{"formula": "Sr₄ZnSi₃", "sg": "#25", "xc": "N12", "ΔH_f [eV per atom]": -0.26}
{"formula": "VMo₂C₂", "sg": "#166", "xc": "AM05", "remark": "doubtful: it includes the strain energy of another functional's geometry", "ΔH_f [eV per atom]": -0.28}
{"formula": "ordered Mg₀.₂₅Cd₀.₂₅Zn₀.₅S", "sg": "#160", "xc": "LAK", "remark": "doubtful: it includes the strain energy of another functional's geometry", "ΔH_f [eV per atom]": -1.19}
{"formula": "Ca₂MnBr₆", "sg": "#148", "xc": "DFT (LDA)", "ΔH_f [eV per atom]": -1.84}
{"formula": "ordered Mg₀.₄Cd₀.₂Hg₀.₄Te", "sg": "#20", "xc": "DFT-PBEsol", "ΔH_f [eV per atom]": -0.46}
{"formula": "Li₃AgSc₈Ni₄", "sg": "#139", "xc": "DFT-PBEsol", "ΔH_f [eV per atom]": -0.24}
{"formula": "Sc₃Au₂Zn₄", "sg": "#12", "xc": "DFT-HSE06", "ΔH_f [eV per atom]": -0.57}
{"formula": "Ti₄InPbN₂", "sg": "#187", "xc": "r2SCAN+rVV10", "remark": "doubtful: it includes the strain energy of another functional's geometry", "ΔH_f [eV per atom]": -1.16}
{"formula": "BaPbZr2O6", "sg": "Amm2", "xc": "DFT-PBEsol", "ΔH_f [eV per atom]": -3.00}
{"formula": "Li₂InBS₄", "sg": "#39", "xc": "DFT (LDA)", "remark": "doubtful: it includes the strain energy of another functional's geometry", "ΔH_f [eV per atom]": -0.93}
{"formula": "Cu₄TiPbS₄Se₂", "sg": "#8", "xc": "DFT-PBEsol", "ΔH_f [eV per atom]": -0.45}
{"formula": "NbSn₂Se₂Te₄", "sg": "#156", "xc": "DFT (LDA)", "remark": "doubtful: it includes the strain energy of another functional's geometry", "ΔH_f [eV per atom]": -0.19}
{"formula": "ZnCu₂SiTe₃S", "sg": "#7", "xc": "MACE-MPA-0 (machine-learned potential)", "ΔH_f [eV per atom]": -0.27}
{"formula": "TiPd₃", "sg": "#59", "xc": "DFT-PBEsol", "ΔH_f [eV per atom]": -0.65, "lab value": "TiPd3 (P63/mmc): formation enthalpy -260 kJ/mol, or -0.674 eV per atom"}
{"formula": "ZnGeN2", "sg": "R-3m", "xc": "RPA@r2SCAN", "ΔH_f [eV per atom]": 0.68}
{"formula": "YNi2Ge2", "sg": "I4/mmm", "xc": "r2SCAN+rVV10", "ΔH_f [eV per atom]": -0.74}